Q: What does PET-OMat-S (machine-learned potential) give for M'-type gadolinium tantalate?
A: The cell volume per atom is 13.0 Å^3/atom.
Experimentally, GdTaO4 (P2/c) has a volume of 12.61 Å³/atom (diffraction).

Q: What does DFT (LDA) give for iron indium sulfide (FeIn2S4) [I-4]?
A: The calculated E_gap is 0.00 eV.
In experiments on FeIn2S4 (alloy, Fd-3m), the band gap is 1.38 eV (300 K, optical transmission).

Q: What does rVV10 give for silicon diselenide (SiSe2) [P-3m1] (biaxially strained by +0.75% in the (0001) plane)?
A: The average electron effective mass is 0.29 m0.

Task: estimate the WC result for Ta2VO6 [P42/mnm] (remark: not the ground state).
Answer: maximum local spin moment 1.940 μB

Task: estimate the evGW0@r2SCAN result for Mg2Ti2Ir2InAl [P-4m2].
Answer: calculated E_gap 1.24 eV

Q: What does r2SCAN+D3(BJ) give for SnV3S5Te3 [P3m1]?
A: The net spin moment is 0.26 μ_B/atom.

Q: What does DFT-r2SCAN give for HfV2In [P4/mmm] (keeping the HfZr2In lattice)?
A: The DOS within ~0.2 eV of E_F is 1.026 states/eV per atom, the spin polarization P close to the Fermi level is -16.55 %, the G_Hill is 36.04 GPa, the E_Hill is 82.94 GPa, the elastic stiffness coefficient c11 is 75.07 GPa and the elastic stiffness coefficient c12 is 31.33 GPa.

Q: What does DFT-r2SCAN give for ordered InP0.25Sb0.75 [I-42m]?
A: The elastic stiffness coefficient c33 is 70.85 GPa, the elastic stiffness coefficient c44 is 32.99 GPa, the Voigt-Reuss-Hill Poisson ratio ν_VRH is 0.280, the Vickers hardness predicted by an empirical model is 3.799 GPa, the longitudinal sound velocity v_l (polycrystalline) is 3.886 km s⁻¹ and the S-wave velocity of the polycrystalline material is 2.148 km s⁻¹.

Q: What does r2SCAN+rVV10 give for SnWSSe3 [Pm]?
A: The a is 5.895 angstrom, the lattice parameter b is 3.577 angstrom, the length of lattice vector c is 6.771 angstrom, the mass density is 6.651 g/cm^3, the mean nearest-neighbour (NN) spacing is 2.495 angstrom and the interaxial angle β in the conventional cell is 91.91 °.

Q: What does DFT-r2SCAN give for Al2W3 [R-3m]?
A: The cell volume per atom is 15.4 Å^3/atom.

Q: What does MACE-MPA-0 (machine-learned potential) give for T′-lanthanum cuprate?
A: The cell volume per atom is 14.7 Å^3/atom.
Measurements on La2CuO4 (Cmce) find a volume of 13.63 Å³/atom (diffraction).

Task: estimate the DFT (LDA) result for PtAg5 [P-62m] (remark: doubtful: it includes the strain energy of another functional's geometry).
Answer: ΔE_f 0.03 eV atom⁻¹

Task: estimate the optPBE-vdW result for HfPdAg [I4mm].
Answer: DOS within ~0.2 eV of E_F 0.396 states/eV per atom and average Fermi velocity 5.158 10⁵ m/s

Task: estimate the DFT-r2SCAN result for Zn5CdSiO8 [Immm].
Answer: calculated smallest valence-to-conduction band gap at the same k-point 1.304 eV

Q: What does DFT-PBEsol give for Ta4CrW3N4 [I4mm]?
A: The calculated E_gap is 0.00 eV.

Q: What does DFT-r2SCAN give for aluminum tetraoxycarbide (Al4CO4) [Cmc21] (+0.5% uniaxial strain parallel to [001])?
A: The cell volume per atom is 12.4 Å^3/atom.
Experiment gives unstrained Al4CO4 (Cmc21) a volume of 12.46 Å³/atom (diffraction).

Q: What does WC give for Ti4NbCo5 [P4/mmm]?
A: The DOS within ~0.2 eV of E_F is 0.994 states/eV per atom, the spin polarization P close to the Fermi level is 9.20 % and the maximum local spin moment is 0.695 μB.

Task: estimate the DFT-r2SCAN result for SrZrTeO6 [P312] (at 9 GPa).
Answer: median photon energy hν for optical transitions 10.11 eV

Task: estimate the DFT-PBEsol result for FeIr3 [Pm-3m].
Answer: bulk elastic modulus 363 GPa

Q: What does DFT-r2SCAN give for Co3CuAl4 [P3m1]?
A: The net spin moment is 0.58 μ_B/atom.

Task: estimate the vdW-DF3-opt1 result for Cd6SnSiNF [F-43m].
Answer: cell volume per atom 19.8 Å^3/atom

Q: What does DFT-HSE06 give for CdPt5Pd2 [I4/mmm] (sheared by +5.4% between the [001] and [100] axes)?
A: The calculated E_gap is 0.00 eV.

Task: estimate the PET-MAD-S 1.6 (machine-learned potential) result for SrLaAgZn [Cm].
Answer: bulk elastic modulus 37 GPa

Q: What does DFT-PBEsol give for copper molybdate (CuMoO4) [Cmcm]?
A: The net spin moment is 0.17 μ_B/atom.